{"formula": "rhombohedral V₂RuCoSi₂", "sg": "R3̄m", "case": "under biaxial strain of -1% in the (0001) plane", "xc": "SevenNet-0 (machine-learned potential)", "volume [Å³ per atom]": 14.5}
{"formula": "tetragonal NaMgAs", "sg": "P4/nmm", "xc": "PBEsol+D3(BJ)-ATM", "volume [Å³ per atom]": 21.6, "experiment": "volume 23.18 Å³/atom (diffraction)"}
{"formula": "orthorhombic TiVSi₂", "sg": "Pmmm", "xc": "DFT (PBEsol)", "volume [Å³ per atom]": 13.4}
{"formula": "tetragonal niobium arsenide (NbAs)", "sg": "I4₁md", "xc": "PET-OMAD-S (machine-learned potential)", "volume [Å³ per atom]": 17.2, "experiment": "volume 17.39 Å³/atom (diffraction)"}
{"formula": "α-V2O5", "sg": "Pmmn", "case": "at 2 GPa", "xc": "PBE+D3(BJ)", "volume [Å³ per atom]": 12.4, "experiment": "V2O5 (Pmmn) at ambient pressure: volume 12.65 Å³/atom (diffraction)"}
{"formula": "trigonal ordered ZnS₀.₇₅Te₀.₂₅", "sg": "P3m1", "xc": "r2SCAN meta-GGA", "volume [Å³ per atom]": 21.7}
{"formula": "Ge7C", "sg": "P3m1", "xc": "DFT-LDA", "volume [Å³ per atom]": 19.8}
{"formula": "rhombohedral ScSbSe₂Te", "sg": "R3m", "xc": "r2SCAN+rVV10", "volume [Å³ per atom]": 27.3}
{"formula": "tetragonal KNi₂Se₂", "sg": "I4/mmm", "xc": "PET-OMat-S (machine-learned potential)", "volume [Å³ per atom]": 20.4, "experiment": "volume 20.49 Å³/atom (300 K, diffraction)"}
{"formula": "B1 scandium nitride", "case": "[110] axis strained uniaxially by -1.6%", "xc": "DFT-LDA", "volume [Å³ per atom]": 10.8, "experiment": "unstrained ScN (Fm-3m): volume 10.94 Å³/atom (diffraction)"}
{"formula": "ThPd2H2", "sg": "P6/mmm", "xc": "SevenNet-0 (machine-learned potential)", "remark": "doubtful: it relaxed to a cell whose proportions differ from the given one's by over 8%", "volume [Å³ per atom]": 13.5}
{"formula": "orthorhombic InAg₃O₂", "sg": "Cmce", "case": "under biaxial strain of -0.5% in the (100) plane", "xc": "DFT (PBEsol)", "volume [Å³ per atom]": 18.5}
{"formula": "trigonal ZrNbSe₄", "sg": "P3̄m1", "xc": "GFN1-xTB (tight binding)", "remark": "doubtful: it relaxed to a cell whose proportions differ from the given one's by over 8%", "volume [Å³ per atom]": 21.4}
{"formula": "orthorhombic ordered Zr₀.₅Ti₀.₅GeSi", "sg": "F222", "xc": "DFT (PBEsol)", "volume [Å³ per atom]": 15.9}
{"formula": "tetragonal LiBiHf₂O₆", "sg": "P4/mmm", "xc": "PET-OMAD-S (machine-learned potential)", "volume [Å³ per atom]": 13.3}
{"formula": "tetragonal Sr₂TiSnO₆", "sg": "I4/m", "xc": "DFT-LDA", "volume [Å³ per atom]": 12.3}
{"formula": "rhombohedral gallium(III) selenide (Ga₂Se₃)", "sg": "R3̄c", "case": "pressure: 0.5 GPa", "xc": "DFT (PBE)", "volume [Å³ per atom]": 22.7, "experiment": "Ga2Se3 (Cc) at ambient pressure: volume 24.56 Å³/atom (diffraction)"}
{"formula": "orthorhombic calcium magnesium silicide (CaMgSi)", "sg": "Pnma", "case": "[001] axis strained uniaxially by +1.6%", "xc": "PET-OMat-S+D3(BJ) (machine-learned potential)", "volume [Å³ per atom]": 22.0, "experiment": "unstrained CaMgSi (Pnma): volume 22.93 Å³/atom (296 K, diffraction)"}
{"formula": "tetragonal Eu₄La₃Pt₄Ni₁₂", "sg": "I4̄2m", "xc": "PBE+U", "volume [Å³ per atom]": 17.9}
{"formula": "rhombohedral GaAlO₃", "sg": "R3c", "case": "under biaxial strain of -0.75% in the (0001) plane", "xc": "PET-OMat-S+D3(BJ) (machine-learned potential)", "volume [Å³ per atom]": 9.1}
{"formula": "monoclinic silica (SiO₂)", "sg": "Cc", "case": "[010] axis strained uniaxially by -1.2%", "xc": "PET-OMat-S (machine-learned potential)", "volume [Å³ per atom]": 15.5, "experiment": "unstrained SiO2 (Cc): volume 14.65 Å³/atom (diffraction)"}
{"formula": "inverse perovskite Ba₃PbO", "xc": "DFT (PBEsol)", "volume [Å³ per atom]": 32.0, "experiment": "volume 32.54 Å³/atom (diffraction)"}
{"formula": "trigonal Ga₂AlAs₃", "sg": "P3m1", "xc": "DFT (PBE)", "volume [Å³ per atom]": 23.7}
{"formula": "trigonal Cu₂AuIn₂", "sg": "P3m1", "case": "under biaxial strain of -2% in the (101̄0) plane", "xc": "PET-OMAD-S (machine-learned potential)", "volume [Å³ per atom]": 17.2}
{"formula": "trigonal MgZn₂S₃", "sg": "P3m1", "xc": "DFT (PBEsol)", "volume [Å³ per atom]": 20.3}
{"formula": "Mg3Zn2CdTe6", "sg": "P31m", "xc": "PBEsol+U", "volume [Å³ per atom]": 31.6}
{"formula": "monoclinic ScCu₂InO₄", "sg": "C2/m", "case": "[001] axis strained uniaxially by +0.75%", "xc": "DFT (PBEsol)", "volume [Å³ per atom]": 13.2}
{"formula": "rhombohedral ordered InGa₀.₅Al₀.₅O₃", "sg": "R3", "case": "under biaxial strain of -0.75% in the (112̄0) plane", "xc": "DFT (PBEsol)", "volume [Å³ per atom]": 10.5}
{"formula": "cubic Li₂LaIn", "sg": "Fm3̄m", "xc": "r2SCAN meta-GGA", "volume [Å³ per atom]": 22.5}
{"formula": "cubic ordered AlSb₀.₂₅As₀.₇₅", "sg": "P4̄3m", "case": "under biaxial strain of +0.75% in the (001) plane", "xc": "DFT (PBEsol)", "volume [Å³ per atom]": 24.6}
{"formula": "spinel cadmium indate", "xc": "r2SCAN+D4", "volume [Å³ per atom]": 13.8, "experiment": "volume 13.75 Å³/atom (diffraction)"}
{"formula": "zinc-blende cadmium sulfide", "sg": "F4̄3m", "xc": "PET-OMat-S (machine-learned potential)", "volume [Å³ per atom]": 26.1, "experiment": "volume 24.81 Å³/atom (diffraction)"}